First-principles data

wurtzite MgSe, vacant Se site, in the growth that favours it most | r2SCAN+rVV10 with HSE06 band edges (remark: further charges may be stable) | defect formation energy at mid-gap 1.30 eV
CuMg2GaSe4 (space group I-42m), Cu on Mg's site | r2SCAN with HSE06 band edges (remark: further charges may be stable) | N_unpaired (q = 0) 1 | N_unpaired (q = -1) 0.00
PbFCl-type NdSF, N replacing S, in the growth that favours it most | r2SCAN with HSE06 band edges (remark: further charges may be stable) | defect formation energy at mid-gap 2.22 eV
Hf₂TiS₆ (space group No. 12), Nb replacing Hf | hybrid DFT (HSE06) | (1+/0) donor level above the valence band 0.83 eV | (1+/0) donor level below the conduction band 0.48 eV
Bi(TeO₃)I (space group No. 14), (2 1 0) surface, terminated by TeO (out of BiTeO₂) over half a layer of O, Te, half a layer of I, O, half a layer of O, half a layer of I, half a layer of O, BiO (out of BiTeO₂) and Bi | r2SCAN+rVV10 | mean in-plane tensile surface stress 0.0 N/m
Sr4Bi2O (space group I4/mmm), Sr migration by the interstitial mechanism, charge: 2, path: the easiest | HSE06 on a learned potential's paths | migration energy 0.64 eV
CrF4 (space group C2/c), (100) surface, ending in F over F and CrF, from the bulk band edges | hybrid DFT (HSE06) | electron affinity (EA) 7.62 eV
CaCuF4 (space group I4/mcm), (101) surface, ending in F over Cu and, on the other side, ending in F over Ca | DFT (r2SCAN) | surface energy averaged over both terminations 0.72 J/m^2 | lowest empty surface level below the bottom of the conduction band 0.29 eV | average isotropic surface stress (positive = tensile) 0.1 N/m
CuAu-ordered InAlAs₂ (space group No. 115), H at an interstitial site | hybrid DFT (HSE06) | (1+/1−) transition level above the valence band 0.93 eV | (1+/1−) transition level below the conduction band 0.60 eV
In₂Nb₃F₉ (space group No. 12), (1 1 0) surface, terminated by InF over F | DFT (r2SCAN) | filled surface-state level above Ev 0.12 eV | mean in-plane tensile surface stress 0.0 N/m
SrPd₂Si₂ (space group No. 139), (0 0 1) surface, terminated by Sr over Si | DFT (r2SCAN) | electron work function 2.45 eV
rock-salt TiC (space group Fm-3m), dilute Pd solute | DFT (r2SCAN) (remark: it replaces Ti) | ΔH_sol at saturation 3.42 eV | solute relaxation volume 0.9 Å³ per solute atom
MgCd4S5 (space group R3m), (11-20) surface, ending in MgCd4S5 over MgCd4S5 | r2SCAN+rVV10 | surface energy γ 0.62 J/m^2
NiIr₃O₆ (space group No. 10), (0 0 1) surface, terminated by 2 O over NiIr | DFT (r2SCAN) | electron work function 6.59 eV
defect chalcopyrite ZnGa2Se4 (space group I-4), Ga vacancy, site 2b at 0 0 0.5 | r2SCAN with HSE06 band edges (remark: further charges may be stable) | (3+/2+) triple donor level above the valence band 0.10 eV | (3+/2+) triple donor level below the conduction band 2.41 eV | (2+/1+) double donor level above the valence band 0.55 eV | (2+/1+) double donor level below the conduction band 1.97 eV | (1+/1−) transition level above the valence band 0.77 eV | (1+/1−) transition level below the conduction band 1.75 eV
wittichenite BiCu₃S₃, interstitial S | DD-RSH-CAM (remark: further charges may be stable) | (0/2−) transition level above the valence band 1.67 eV | (0/2−) transition level below the conduction band 0.37 eV
Zr₃N₄ (space group No. 62), Ta replacing Zr, site 4c at 0.07 0.25 0.12 | r2SCAN with HSE06 band edges (remark: further charges may be stable) | (1+/0) donor level below the conduction band 0.01 eV
LaLuO₃ (space group No. 62), vacant O site, site 4c at 0.45 0.25 0.62 | r2SCAN with HSE06 band edges (remark: further charges may be stable) | (2+/1+) double donor level above the valence band 3.08 eV | (2+/1+) double donor level below the conduction band 3.28 eV | (1+/0) donor level above the valence band 4.10 eV | (1+/0) donor level below the conduction band 2.27 eV | (0/2−) transition level above the valence band 5.39 eV | (0/2−) transition level below the conduction band 0.97 eV
GaVO₄ (space group No. 63), N replacing O, site 8g at 0.23 0.98 0.25, in the growth that favours it most | r2SCAN with HSE06 band edges (remark: further charges may be stable) | E_f(q = 0, EF = E_VBM) 3.97 eV | E_f(q = -1, EF = E_VBM) 6.27 eV
Cu₂GaAlSe₄ (space group No. 121), Ga-on-Al antisite, in the growth that favours it most | r2SCAN with HSE06 band edges | E_f(q = 0, EF = E_VBM) -0.01 eV
C₁₂H₁₂Br₂CdN₂O₂ (space group No. 2), self-localized electron | r2SCAN+rVV10 (remark: the carrier may be free) | EST 0.19 eV | energy level below the conduction band minimum 0.58 eV | distortion energy E_dist 0.39 eV
chalcopyrite AgGaS₂, vacant S site | r2SCAN with HSE06 band edges | PL FWHM (300 K, hole capture, initial charge -1) 0.31 eV
C₁₀H₈Cl₂Cu₂N₂ (space group No. 14) | r2SCAN+rVV10 | atomic volume 10.8 Å³ per atom; vs experimental value: volume 11.23 Å³/atom (100 K, diffraction)
CuInTe₂ (space group No. 122) | r2SCAN+rVV10 with HSE06 band edges | p-type Fermi-level pinning energy relative to the valence band maximum -0.34 eV | n-type pinning energy below the conduction band minimum 0.38 eV
α-Al₂O₃ (space group No. 167), Si replacing Al | DFT (r2SCAN) (remark: some electrons of Si_Al(-2) may be the host's own; some electrons of Si_Al(-3) may be the host's own) | (2−/3−) triple acceptor level above the valence band 7.28 eV
HfZrO4 (space group Pc), Al on Hf's site next to La on Hf's site, an ordered alloy | hybrid DFT (HSE06) (remark: the host may rearrange around Al_Hf–La_Hf(+2); the host may rearrange around Al_Hf(+1); the host may rearrange around La_Hf(+1)) | binding energy of the complex (Al_Hf¹⁺ + La_Hf¹⁺ ⇌ (Al_Hf-La_Hf)²⁺, energy released on pairing) 1.35 eV
MgAl₂O₄ spinel, Al-on-Mg antisite, in the growth that favours it most | r2SCAN with HSE06 band edges (remark: further charges may be stable) | defect formation energy at mid-gap -1.49 eV
HgP₂ (space group No. 96), vacant P site, site 8b at 0.02 0.02 0.63 | hybrid DFT (HSE06) (remark: further charges may be stable) | (1+/0) donor level above the valence band 0.46 eV | (1+/0) donor level below the conduction band 1.35 eV | (0/1−) acceptor level above the valence band 0.74 eV | (0/1−) acceptor level below the conduction band 1.07 eV
La₂Zr₂O₇ pyrochlore, Co replacing Zr | r2SCAN with HSE06 band edges (remark: further charges may be stable) | (3+/2+) triple donor level above the valence band 0.87 eV | (3+/2+) triple donor level below the conduction band 4.73 eV | (2+/1+) double donor level above the valence band 0.92 eV | (2+/1+) double donor level below the conduction band 4.68 eV | (1+/0) donor level above the valence band 1.42 eV | (1+/0) donor level below the conduction band 4.19 eV
4H-SiC, complex of Ti replacing Si and Sc replacing Si | DFT (r2SCAN) | (0/1−) acceptor level above the valence band 0.18 eV
LaPd₅Si₂ (space group No. 71), (0 1 1) surface, terminated by half a layer of La over Pd | DFT (r2SCAN) | mean in-plane tensile surface stress 1.1 N/m
Hg₄TeS₃ (space group No. 31), (1 1 0) surface, terminated by Te over Hg | r2SCAN+rVV10 | surface energy γ 0.28 J/m^2